Computed values

MnLa2C2 in I4/mmm
functional: MACE-MPA-0 (machine-learned potential)
remark: without LO-TO splitting
top optical phonon: 567 cm⁻¹

zinc-blende SiGe, -1.2% [001] uniaxial strain
functional: PBEsol
calculated band gap: 0.29 eV
lab value: Si0.5Ge0.5 (alloy, amorphous): optical gap 1.45 eV (film, hydrogenated a-Si,Ge:H, about 50 at.% Ge, glow discharge, Tauc plot)

FeCoPtPd in Pmmm
functional: MACE-MPA-0 (machine-learned potential)
energy of formation: -0.10 eV per atom

Mo2InGaO8 in Imm2, at 2.5 GPa
functional: PBEsol+DMFT
largest lasting moment of a d shell in the paramagnet: 1.358 μB
largest instantaneous moment of a d shell: 1.951 μB

C34H16 in P21/c, -2.25% (001) biaxial strain
functional: HSE06+D3
calculated smallest direct gap: 2.068 eV
hole mass (harmonic mean over directions): 2.732 m_e

Cd2SnCuO4 in Imm2
functional: PBEsol+DMFT
remark: doubtful: the result may have an error that comes from the set-up or the analysis
mass enhancement of the quasiparticles: 1.135

NiPdZn10 in Imm2
functional: HSE06
remark: doubtful: it includes the strain energy of another functional's geometry
energy of formation: -0.20 eV per atom

TiNbInC in P-3m1
functional: r2SCAN
volume: 15.4 Å³ per atom

PrAuO3 in R-3c
functional: HSE06
largest spin moment on one atom: 1.889 μB

LaTiO3 in P3m1
functional: revTPSS
density of states within about 0.2 eV of the Fermi level: 0.434 states/eV per atom
spin polarisation near the Fermi level: 99.91 %
largest spin moment on one atom: 0.864 μB
lab value: LaTiO3 (orthorhombic, Pnma): ordered moment 0.46 μB (for Ti)

CoPt2Zn in P4mm
functional: PBEsol
volume: 13.4 Å³ per atom

Cu6ZnGa in P-6m2
functional: PET-OMAD-S (machine-learned potential)
shear modulus (Hill average): 49.69 GPa
Young's modulus (Hill average): 133.0 GPa
elastic constant C11: 207.6 GPa
elastic constant C12: 116.6 GPa
elastic constant C13: 86.54 GPa
elastic constant C33: 239.2 GPa

ZnAl2O4 spinel, +3.6% (111) biaxial strain
functional: HSE06
volume: 10.0 Å³ per atom
lab value: unstrained ZnAl2O4 (Fd-3m): volume 9.44 Å³/atom (diffraction)

MgLa2SiO6 in R-3, -2.4% biaxial strain in the (0001) plane
functional: HSE06
lattice constant a: 5.260 Å
lattice constant c: 13.28 Å
density: 6.674 g/cm³
mean distance to the nearest neighbour: 1.937 Å
shortest distance from La to its first shell of neighbours: 2.477 Å
longest distance from La to its first shell of neighbours: 2.787 Å

NbW2S3Se3 in P3m1
functional: rev-vdW-DF2
energy of formation: -0.84 eV per atom

Pb2MgSe3 in Immm, +3% (001) biaxial strain
functional: HSE06
remark: doubtful
mean electron mass: 0.21 electron masses

KMnBiCl6 in P312
functional: r2SCAN
energy of formation: -1.57 eV per atom

Sc3AlN4 in P2/m, +0.75% biaxial strain in the (100) plane
functional: PET-OMAD-S (machine-learned potential)
volume: 10.6 Å³ per atom

Ta2VMn3 in P63/mmc
functional: MACE-MPA-0 (machine-learned potential)
shear modulus (Hill average): 58.40 GPa
Young's modulus (Hill average): 161.0 GPa
elastic constant C11: 332.4 GPa
elastic constant C12: 178.5 GPa
elastic constant C13: 172.6 GPa
elastic constant C33: 284.9 GPa

Sn4Pb in P-3m1
functional: r²SCAN-L
energy of formation: 0.17 eV per atom

Ag3In2Sn2 in I4mm, +2% biaxial strain in the (001) plane
functional: LDA
density of states within about 0.2 eV of the Fermi level: 0.339 states/eV per atom

Pd7Ni in Fm-3m, non-spin-polarized
functional: PBEsol
density of states within about 0.4 eV of the Fermi level: 1.888 states/eV per atom
energy relative to the ferromagnetic start: 95.16 meV per Ni atom

NaPbMnH6 in F-43m
functional: WC
net moment: 0.22 μB per atom

Cs2LiCrF6 in P-3m1
functional: AM05
remark: doubtful: it includes the strain energy of another functional's geometry
energy of formation: -2.74 eV per atom